Calculated properties

BEEF-vdW run on monoclinic intermetallic Ti4Mo in P2_1/m, (010) surface, d_slab = 8.7 Å (remark: doubtful: it includes the strain energy of another functional's geometry) finished: surface energy = 2.0 J/m²
vdW-DF3-opt1 run on Ca2BiF in P21/c, (001) surface, 13.8 Å film (remark: doubtful: it includes the strain energy of another functional's geometry) finished: surface energy = 0.5 J/m²
DFT-HSE06 run on orthorhombic Cu2GeSe3 in Cmc2_1, (010) surface, d_slab = 10.1 Å finished: calculated direct gap Eg,dir = 1.382 eV; vs experiment: bulk Cu2GeSe3 (Imm2): band gap = 0.78 eV
PBEsol+DMFT run on tetragonal intermetallic TiIr2In in I4/mmm, neutral In on the Ti site (InTi), 32 atoms per supercell finished: largest screened d-shell local moment in the paramagnetic phase = 0.041 μB, instantaneous d-shell moment (maximum over sites) = 1.514 μB
rVV10 run on triclinic AuAsS4 in P-1, neutral Au vacancy (VAu) (site 1 of 2), 36 atoms per supercell finished: total spin moment ms of the cell = 1 μB, maximum local spin moment = 0.201 μB
r2SCAN+D3(BJ) run on trigonal intermetallic AgCuAl4 in P3m1, neutral Al on the Cu site (AlCu), 24-atom host supercell, chemical potentials taken from the elemental phases (remark: doubtful) finished: ΔEf = -0.3 eV
DFT-r2SCAN run on gadolinium chromium oxide GdCrO4, film with its surfaces parallel to the (110) planes, ~10 Å thick finished: electron work function = 5.0 eV
PET-OMat-S (machine-learned potential) run on ThCr2Si2-type BaRu2As2, (101) surface, d_slab = 11.8 Å finished: surface energy = 1.1 J/m²
DFT-r2SCAN run on Ba2NH in P-3m1 finished: ΔHf = -0.7 eV/atom
MACE-MPA-0 (machine-learned potential) run on tetragonal intermetallic V5MoFe4 in P4/mmm finished: G_VRH = 69.74 GPa, Hill Young's modulus EH = 187.6 GPa, elastic tensor component C11 = 271.5 GPa, elastic tensor component C12 = 174.7 GPa, elastic tensor component C13 = 156.4 GPa, elastic tensor component C33 = 295.2 GPa
DFT-HSE06 run on InGaP2 in R-3m, (11-20) surface, 6.0 Å film finished: surface energy = 0.8 J/m²
DFT-r2SCAN run on monoclinic K3RbAuBr2Cl in Pm finished: density ρ = 3.392 g/cc, average nearest-neighbor distance = 3.262 Å, cell length a = 8.118 Å, b-axis length = 4.666 Å, unit-cell parameter c = 8.151 Å, β angle of the conventional unit cell = 109.4 deg
SevenNet-l3i5 (machine-learned potential) run on hexagonal tungsten molybdenum carbide W2Mo5C7 in P-6m2 finished: K0 = 382 GPa
evGW0@r2SCAN run on Cu2GaAlO4 in Pmma, neutral O vacancy (next to 1 Al, 1 Cu and 2 Ga), 32-atom cell finished: calculated widest DOS gap near the Fermi level EF = 2.852 eV, calculated gap between the highest occupied and lowest unoccupied levels = 2.852 eV; vs experiment: undoped CuAl0.5Ga0.5O2 (alloy, R-3m): band gap = 2.84 eV (optical absorption)
DFT-HSE06 run on tetragonal strontium platinum zinc germanide SrPt2ZnGe in I-4m2, (100) surface, d_slab = 8.7 Å finished: electron work function = 3.7 eV
DFT-r2SCAN run on cubic sodium gold titanium telluride NaAu3TiTe4 in P-43m, neutral Ti vacancy (VTi), 36 atoms per supercell (remark: doubtful: the moment doesn't fit the electron count, so bands are partly filled on this k-mesh) finished: total spin moment ms of the cell = 1.13 μB, maximum local spin moment = 0.107 μB
DFT (LDA) run on cubic intermetallic ScCu4Al in F-43m, Ga at the Al position (GaAl), 1 out of 4 (remark: doubtful: it includes the strain energy of another functional's geometry) finished: substitution energy E_sub = 0.1 eV
BEEF-vdW run on orthorhombic intermetallic Ca2Zn3 in Immm finished: calculated electronic band gap = 0.0 eV
DFT-HSE06 run on triclinic sodium gold lead telluride NaAuPbTe2 in P-1, neutral Na vacancy (VNa), 30 atoms per supercell finished: calculated widest DOS gap near the Fermi level EF = 1.459 eV, calculated gap between the highest occupied and lowest unoccupied levels = 0.000 eV
optB88-vdW run on monoclinic titanium platinum selenide TiPtSe4 in C2/m, ultrathin sheet, 2 ML finished: valence band maximum below the vacuum level = 5.5 eV
MS-B86bl run on tetragonal lanthanum yttrium nitride LaYN2 in P4/mmm finished: E_mix (ref. LaN and YN, both Fm-3m) = 82.01 meV/atom
MACE-MPA-0 (machine-learned potential) run on cubic zirconium iridium boride Zr2Ir6B in Fm-3m, (111) surface, d_slab = 18.6 Å finished: surface energy = 2.4 J/m²
DFT-PBEsol run on Cs2MnBr6 in Fm-3m finished: electron effective mass = 0.65 m0
HSE06@PBE run on rock-salt NaCl in Fm-3m, (001) surface, 8.4 Å film finished: electron affinity χ = 1.4 eV; vs experiment: NaCl (Fm-3m): electron affinity = 0.8 eV (published photoelectric threshold minus luminescence-excitation gap)
HSEsol run on orthorhombic Bi2SSe2 in Pnma finished: calculated electronic band gap = 1.6 eV
DFT-PBEsol run on Ba3Sr2Pt, (100) film, about 9 Å thick (on the ordered crystal's own axes), with Ca for the outermost Ba finished: average nearest-neighbor distance = 3.298 Å, geometric thickness (center to center of the outermost atoms) = 6.254 Å, distance from a substituted site to the nearest host atom in the film = 2.731 Å
DFT-r2SCAN run on Cd7HgSe7Te in P3m1 finished: cell length a = 4.382 Å, unit-cell parameter c = 28.59 Å
rVV10 run on monoclinic HfZrS2Se2 in C2/m, ultrathin sheet, 2 ML finished: electron affinity χ = 5.3 eV
B1WC run on Hf3Ni4As4 in Fmm2 finished: calculated widest DOS gap near the Fermi level EF = 1.048 eV, calculated gap between the highest occupied and lowest unoccupied levels = 1.048 eV
DFT-r2SCAN run on triclinic H2CuFe2As2O10 in P-1 (remark: not the ground state) finished: cell length a = 5.143 Å, b-axis length = 5.285 Å, unit-cell parameter c = 7.551 Å
DFT-r2SCAN run on KOsOCl4, Rb incorporated on the K sublattice in a sheet, site fraction 1/4 finished: cell length a = 3.693 Å, b-axis length = 7.378 Å, geometric thickness (center to center of the outermost atoms) = 3.347 Å, mean distance between the dopant and its 8 nearest neighbours = 3.246 Å, per-atom area change ΔA/A0 = 1.375 %
DFT (LDA) run on orthorhombic IrSi, (010) surface, d_slab = 6.5 Å (remark: doubtful: it includes the strain energy of another functional's geometry) finished: surface energy = 2.4 J/m²